{"formula": "PtSnSe4", "case": "neutral Sn vacancy in a sheet, supercell of 36 atoms at an in-plane biaxial strain of -2%", "xc": "PBEsol", "work function [eV]": 5.1}
{"formula": "wurtzite ZnTe", "case": "(11-20)-oriented surface, 8.6 Å thick layer", "experiment": "ZnTe (P63mc): optical gap 3.13 eV (nanostructure, 1.5 nm, (11-20) face, UV-Vis absorption)", "xc": "r2SCAN", "calculated smallest direct gap [eV]": 2.689}
{"formula": "MoWS3Te", "sg": "No. 156", "case": "neutral antisite Te on the Mo sublattice, 24-atom supercell, referenced to the pure elements", "xc": "PBE+D3(BJ)", "E_form [eV]": 4.6}
{"formula": "CaLiH3", "sg": "No. 221", "xc": "LDA", "average volume per atom [Å3/atom]": 9}
{"formula": "MoN", "sg": "No. 194", "case": "(11-20)-oriented surface, 7.2 Å thick layer", "experiment": "MoN (phase not stated): work function 5.33 eV (capacitor top electrode material)", "xc": "PBE", "work function [eV]": 4.2}
{"formula": "NiTiGe", "sg": "No. 62", "xc": "PBE", "remark": "doubtful: it includes the strain energy of another functional's geometry", "ΔEf [eV atom⁻¹]": -0.6}
{"formula": "ordered Si0.5Ge2.5N4", "sg": "No. 6", "case": "neutral N vacancy (site 3 of 8), 28-atom supercell, referenced to the pure elements", "xc": "r2SCAN", "E_form [eV]": 3.0}
{"formula": "Al2CuAg", "sg": "No. 47", "case": "(110)-oriented surface, 6.1 Å thick layer", "xc": "PBEsol", "calculated electronic band gap [eV]": 0.0}